Computed values

Calculations on Lu₅Ge₃ [P6₃/mcm] with BLYP yield a formation energy of -0.7 eV/atom. When it is measured, the formation enthalpy is -745 kJ/mol (give or take 0.023, at 298 K).

With revPBE+D3, we obtain for ZnSeO₃ [Pbca] a volume of 13 Å³/atom. As measured, it has a volume of 13.40 Å³/atom (diffraction).

Calculations on chalcopyrite AgInS₂ [I4̄2d] with PBE yield a lattice constant a of 5.926 Å and a lattice constant c of 11.506 Å. Measurements on it find a = 5.876, c = 11.198 Å (diffraction).

With PBE+D3, we obtain for La₄FeSb₂S₁₀ [Pbcm] a magnetic moment of 0.2 μB/atom.

Calculations on CsBa2SnS4Cl [P21/c] (on the r2SCAN+rVV10 structure) with G0W0@r2SCAN, plus r2SCAN's shift by spin-orbit coupling yield a theoretical band gap of 4.5 eV. Experiment gives CsBa2SnS4Cl (α, monoclinic) a band gap of 2.6 eV.

With AM05, we obtain for cubic Sc2O3 [Ia-3] a bulk modulus of 176 GPa. In experiments on it, the bulk modulus is 154 GPa.

With rev-vdW-DF2, we obtain for MnSiO₃ [P2₁/c] a volume of 12 Å³/atom. As measured, it has a volume of 11.39 Å³/atom (diffraction).

Calculations on 2H-WSe2 [P63/mmc] with r2SCANh yield a lattice constant a of 3.303 Å and a lattice constant c of 13.731 Å. In the lab, it shows a = 3.282, c = 12.937 Å (2H).

Calculations on FePS₃ [C2/m] with revPBE (remark: without LO-TO splitting) yield a highest zone-center phonon of 547 cm-1. Experiment gives it a highest zone-centre phonon of 579 cm⁻¹ (single crystal, 295 K, Raman).

Calculations on Pb₂NbO₂(SeO₃)₂Cl [P2₁] (on the r2SCAN structure) with r2SCANh yield a theoretical least direct gap of 3.61 eV.

Calculations on CsCl-type ErAu with PET-OMat (a learned potential that was trained on PBE), at its own relaxed structure and not DFT's yield a volume of 23 Å³/atom. As measured, it has a volume of 22.08 Å³/atom (diffraction).

With r2SCAN0, we obtain for cubic Hf₃N₄ a volume of 11 Å³/atom. As measured, Hf3N4 (I-43d) has a volume of 10.75 Å³/atom (diffraction).

Calculations on rock-salt BaO [Fm-3m] (on the r2SCAN structure) with HSE06 (remark: on the structure from r²SCAN, of the electrons alone, at long wavelengths) yield a refractive index of 1.92 and a birefringence of 0.000. Measurements on it find a refractive index of 1.98 (at 589 nm, made by fusion).

Calculations on L12-ordered CoPt₃ with MS2 yield an isotropic shear modulus of 108 GPa, an isotropic Young's modulus of 286 GPa, an isotropic Poisson's ratio of 0.318, an elastic constant C11 of 368 GPa, an elastic constant C12 of 209 GPa and an elastic constant C13 of 209 GPa. Measurements on it find a C11 of 297 GPa (L12 ordered (Cu3Au type), single crystal, 300 K, inelastic neutron scattering).

With PBE+U, we obtain for Co₂SiO₄ [Pnma] a formation energy of -2.0 eV/atom. Measurements on it find a formation enthalpy of -1412 kJ/mol (olivine, 298.15 K).

With MS2, we obtain for B2 ScCu a volume of 17 Å³/atom. As measured, it has a volume of 17.26 Å³/atom (diffraction).